FeB (Cmcm) was studied in DFT-PBEsol, where its DOS within ~0.4 eV of EF equals 0.784 states/eV per atom, its spin polarization near the Fermi level equals -51.45 % and its maximum local spin moment equals 1.175 μ_B. In the lab, FeB (Pnma) shows an ordered moment of 1.1 μB (for Fe, 4 K, magnetisation).
Within DFT-r2SCAN, Ag4Al5 (C2/m) is found to have an a-axis length of 9.105 Å, a lattice constant b of 3.121 Å and a cell parameter along the c axis of 11.22 Å.
Within DFT-PBEsol, La2CoIr5Rh4 (Immm) (remark: doubtful: the cell and its end members may not have kept one structure) is found to have an enthalpy of mixing ΔH_mix from the P6/mmm end members LaIr3Rh2 and LaCo3Rh2 of -7.534 meV atom⁻¹.
Within r2SCAN+SOC, a B atom occupying a C lattice site (B_C) (next to 4 Ge) in Ge6Si5C3 (Cm) (substituted fraction x = 1/6) (remark: doubtful: it includes the strain energy of another functional's geometry) is found to have a ΔE_sub of -1.0 eV.